Crystal  Symmetry  Case  Functional  Remark  Result  observed
β-divanadium pentoxide  -  +2.4% biaxial strain parallel to (001)  r2SCAN+D3(BJ)  -  atomic volume 11 Å^3/atom  unstrained V2O5 (Pmmn): volume = 12.80 Å³/atom (292 K, diffraction)
Ag2AsS3  Imm2, orthorhombic  -3% biaxial strain parallel to (100)  PET-OMat-S (machine-learned potential)  -  strain energy per atom 8.231 meV atom⁻¹; mean in-plane stress σ_∥ (positive = tensile) -1.969 GPa  -
W2IrRh  Pmm2, orthorhombic  -  PBEsol  -  Poisson's ratio (Voigt–Reuss–Hill average) 0.272; isotropic aggregate V_P 5.575 km/s; polycrystalline shear wave velocity 3.120 km/s; Debye temperature derived from elastic moduli 423.2 K  -
SrMgCu2Ge2  P-3m1  on the lattice of SrMgZn2Ge2  PBEsol+SOC  -  calculated band gap E_g 0.0 eV  -
GaSnSe3  P-31m  +0.75% biaxial strain in the (0001) plane  HISS  -  calculated E_g (direct) 1.255 eV  -
Sc6ZnGeN8  P-42m, tetragonal  -  PBEsol  -  frequency of the lowest Γ-point optical mode (negative values denote imaginary frequencies) 116.4 1/cm; direction-averaged optical dielectric constant 6.904; average lattice thermal conductivity at 300 K 14.98 W/(m·K); lattice thermal conductivity perpendicular to the c axis at 300 K 16.04 W/(m·K); lattice thermal conductivity in the c direction at 300 K 12.87 W/(m·K); average lattice thermal conductivity of the isotopically pure crystal at 300 K 15.24 W/(m·K)  -
YRh4P3  P4/mmm, tetragonal  -  PBEsol  -  near-Fermi-level density of states (DOS, window half-width ≈ 0.2 eV) 0.433 states/eV per atom; G_VRH 90.58 GPa; Young's modulus (Voigt–Reuss–Hill average) 236.8 GPa; C11 306.7 GPa; C12 161.4 GPa; C13 139.8 GPa  -
AgCo2Al3  P4/mmm, tetragonal  -  PBEsol  -  enthalpy of formation -0.4 eV atom⁻¹  -
MoPdSe4  P21/c  -  PBEsol  -  polycrystalline shear wave velocity 2.717 km/s; Debye temperature derived from elastic moduli 338.5 K  -
3R-tungsten(IV) selenide  -  -  rVV10  -  calculated E_g (direct) 1.495 eV  WSe2 (2H, P63/mmc): smallest direct gap = 1.73 eV
MgBi4O8  P-1  -  PBEsol  doubtful  direction-averaged optical dielectric constant 8.047; zero-frequency electronic refractive index (directional average) 2.837  -
Ba3Y  Pmm2, orthorhombic  -  r2SCAN  -  enthalpy of formation 0.2 eV atom⁻¹  -
NbIr4  I4/m  -  HISS  -  near-Fermi-level density of states (DOS, window half-width ≈ 0.2 eV) 0.507 states/eV per atom; G_VRH 209.3 GPa; Young's modulus (Voigt–Reuss–Hill average) 527.2 GPa; C11 620.3 GPa; C12 210.4 GPa; C13 266.0 GPa  -
L12 PtPd3  Pm-3m  -1% biaxial strain in the (001) plane  PBEsol  without LO-TO splitting  highest optical phonon frequency at Γ 229 1/cm  -
LaIrSn3  I4mm, tetragonal  -  rMS-RPBEl  -  near-Fermi-level density of states (DOS, window half-width ≈ 0.2 eV) 0.335 states/eV per atom  -
Cd4Hg3S6Se  R3m  at 2 GPa  PBEsol  -  atomic volume 25 Å^3/atom  -
In7N3Sb4  R3  -  HSE06  without LO-TO splitting  highest optical phonon frequency at Γ 486 1/cm  -
CsRbAu2F8  Imm2, orthorhombic  -  PBEsol  doubtful  conduction-band effective mass 2.70 m_0  -
CaS2 (calcium disulphide)  Immm, orthorhombic  cell parameters taken from BaS2  r2SCAN+D3(BJ)  -  calculated E_g (direct) 2.179 eV  -
NiTaO4  F222, orthorhombic  cell parameters taken from FeTaO4  PBEsol  -  near-Fermi-level density of states (DOS, window half-width ≈ 0.4 eV) 0.420 states/eV per atom; largest normal-mode wavenumber at the simulation cell's Brillouin-zone center 872.9 1/cm; largest atomic spin magnetic moment 0.787 μ_B  -
Mn3Ru  Pm-3m, cubic  -  LAK  doubtful: a missing or small moment may come from starting with too little spin, or none  near-Fermi-level density of states (DOS, window half-width ≈ 0.2 eV) 1.473 states/eV per atom  -
K3In2Br5  I4/mmm, tetragonal  [110]–[001] shear strain: +3.38%  PET-OMat-S (machine-learned potential)  -  frequency of the lowest Γ-point optical mode (negative values denote imaginary frequencies) 17.46 1/cm  -
TaMnIrAl  F-43m, cubic  -  MACE-MPA-0 (machine-learned potential)  without LO-TO splitting  highest optical phonon frequency at Γ 294 1/cm  -
InB5P6  R3  -  PBEsol  -  static k value 11  -
Na5HBr3F  Cm, monoclinic  -  r2SCAN  without LO-TO splitting  highest optical phonon frequency at Γ 722 1/cm  -
InGeSb2  R-3m, rhombohedral  -  AM05  -  enthalpy of formation 0.1 eV atom⁻¹  -
Ag2CuSiTe4  I-42m, tetragonal  -  r2SCAN+SOC  -  near-Fermi-level density of states (DOS, window half-width ≈ 0.2 eV) 0.460 states/eV per atom  -
Li2NbAsO6  R-3, rhombohedral  -  r2SCAN  -  orientationally averaged effective hole mass (harmonic average) 2.049 m_0  -
YMoO4  C2/c, monoclinic  -  HSE03  -  total magnetic moment per atom 0.2 μB/atom  -
HfPt3S8  P-3m1, trigonal  under biaxial strain of +3% in the (0001) plane, other dimensions fixed  HISS+SOC  -  calculated E_g (direct) 2.058 eV  -
CsHf2N3  P-3m1, trigonal  -  r2SCAN  -  calculated E_g (direct) 2.136 eV  -
Hg2GeSiBi4  I-4, tetragonal  -  r2SCAN  -  atomic volume 35 Å^3/atom  -